First-principles data

Q: What does SCAN give for SiB3 in Imma?
A: The formation energy is -0.04 eV per atom.

Q: What does r2SCAN give for Gd3CuO6 in P-1?
A: The formation energy is -2.97 eV per atom.

Task: estimate the r2SCAN result for W$_{2}$Re in C2/m, monoclinic.
Answer: formation energy 0.06 eV per atom

Task: estimate the r2SCAN result for AcWO$_{4}$Cl in C2/m, monoclinic.
Answer: formation energy -2.89 eV per atom

Task: estimate the r2SCAN+rVV10 result for CaY$_{2}$ZrTe$_{6}$ in C2/m, monoclinic.
Answer: formation energy -1.50 eV per atom

Task: estimate the r2SCAN+rVV10 result for AgCuReCl$_{6}$ in R3, rhombohedral.
Answer: formation energy -0.79 eV per atom

Task: estimate the HSE06 result for Si$_{3}$Te$_{2}$O$_{12}$ in R-3, rhombohedral.
Answer: formation energy -1.89 eV per atom

Q: What does HSE06 give for HfSn$_{2}$O$_{6}$ in Pmma, orthorhombic?
A: The formation energy is -2.32 eV per atom.

Task: estimate the r2SCAN result for filled skutterudite NdOs$_{4}$P$_{12}$.
Answer: formation energy -0.68 eV per atom

Task: estimate the r2SCAN+rVV10 result for Ac$_{6}$O$_{5}$I$_{6}$ in Pmm2, orthorhombic.
Answer: formation energy -2.87 eV per atom

Task: estimate the r2SCAN result for Ba$_{7}$Sr$_{16}$CdFe$_{16}$N$_{32}$ in P1, triclinic.
Answer: formation energy -0.63 eV per atom

Task: estimate the HSE06 result for ordered CdTe$_{0.5}$Se$_{0.5}$ in Pna2$_{1}$, orthorhombic.
Answer: formation energy -0.67 eV per atom

Task: estimate the r2SCAN+rVV10 result for HfSn3O8 in P2.
Answer: formation energy -2.40 eV per atom

Q: What does r2SCAN give for LiCaLaWO$_{6}$ in P2$_{1}$, monoclinic?
A: The formation energy is -2.98 eV per atom.

Q: What does r2SCAN+rVV10 give for LiGa3Te5 in P213?
A: The formation energy is -0.51 eV per atom.

Task: estimate the r2SCAN+rVV10 result for CsRb5Mg5Br2Cl14 in I4mm (no spin).
Answer: formation energy -2.24 eV per atom

Task: estimate the r2SCAN+rVV10 result for Cd$_{31}$CmSbTe$_{23}$S$_{8}$ in Cm, monoclinic.
Answer: formation energy -0.58 eV per atom

Task: estimate the r2SCAN result for ZrGeAs in P4/nmm.
Answer: formation energy -0.81 eV per atom

Q: What does r2SCAN give for Mg$_{8}$Rh$_{4}$BeB$_{23}$ in Pm, monoclinic?
A: The formation energy is -0.27 eV per atom.

Task: estimate the r2SCAN result for NaSr3SbO6 in C2/c.
Answer: formation energy -2.47 eV per atom

Q: What does r2SCAN give for La3Cu4Si4 in Immm?
A: The formation energy is -0.60 eV per atom.

Task: estimate the r2SCAN+rVV10 result for KRh$_{2}$Sb$_{2}$ in Pnma, orthorhombic.
Answer: formation energy -0.41 eV per atom

Task: estimate the HSE06+D3 result for NaMo$_{2}$O$_{4}$F$_{5}$ in C2, monoclinic.
Answer: formation energy -2.24 eV per atom

Q: What does PBEsol give for Y$_{2}$Mg$_{11}$Si in P4/nmm, tetragonal?
A: The formation energy is -0.10 eV per atom.

Task: estimate the r2SCAN result for Ca6Y4CoNi15GaSi3 in P-1.
Answer: formation energy -0.35 eV per atom

Task: estimate the r2SCAN+rVV10 result for SnS$_{2}$ in P-31c, trigonal.
Answer: formation energy -0.51 eV per atom
As measured, SnS2 (berndtite, P-3m1) has a formation enthalpy of -153.6 kJ/mol (298 K).

Task: estimate the r2SCAN+rVV10 result for Mg$_{9}$Sb$_{2}$AsN$_{3}$ in Cmmm, orthorhombic.
Answer: formation energy -0.82 eV per atom

Task: estimate the r2SCAN result for Ti3Ir2O10 in Cmmm.
Answer: formation energy -2.33 eV per atom

Q: What does r2SCAN give for PON in I212121?
A: The formation energy is -1.28 eV per atom.
As measured, PON (alloy, I-42d) has a formation enthalpy of -371.7 kJ/mol, or -1.284 eV/atom (298 K, high-temperature solution calorimetry in sodium molybdate melt).

Task: estimate the r2SCAN+rVV10 result for BaSrCuScO$_{3}$Te in P4/nmm, tetragonal.
Answer: formation energy -2.66 eV per atom

Q: What does r2SCAN+rVV10 give for BaLu$_{2}$Hf$_{4}$S$_{12}$ in C2/m, monoclinic?
A: The formation energy is -2.03 eV per atom.

Task: estimate the r2SCAN+rVV10 result for RbBiSe2 in R-3m.
Answer: formation energy -0.91 eV per atom